Computed values

formula & space group & system & theory & volume per atom [Å³/atom] & observed \\
\hline
Cr2Nb2TaN5 & Imm2 & at 5 GPa & HSE06 hybrid DFT & 9.8 & - \\
Zr3GaC & Pm-3m & - & TPSS & 18.1 & - \\
Zn2Fe & I4/mmm & all spins aligned parallel & GGA-PBEsol & 12.7 & - \\
FeSi-type RuSi & P2_13 & (111) plane strained biaxially by +0.75% & HSE06 hybrid DFT & 13.0 & - \\
MgGeTl2In2O8 & Cm & - & SevenNet-0 (machine-learned potential) & 14.9 & - \\
ordered In0.6Ga0.4N & I-4m2 & - & GGA-PBEsol & 13.7 & - \\
Zn2Co2Ce3 & C2/m & at 3 GPa & SOGGA & 17.8 & - \\
FeMn2Ba3O9 & P3m1 & - & GGA-PBEsol & 11.8 & - \\
SnTi3C & Pm-3m & - & SevenNet-l3i5 (machine-learned potential) & 15.5 & - \\
ScF3 & Pm-3m & - & GGA-PBEsol & 16.3 & volume 16.15 Å³/atom (300 K, diffraction) \\
Si3GeC4 & Amm2 & at 6 GPa & r2SCAN meta-GGA & 10.9 & - \\
BeSe2 & Pnnm & - & DFT-LDA & 16.8 & - \\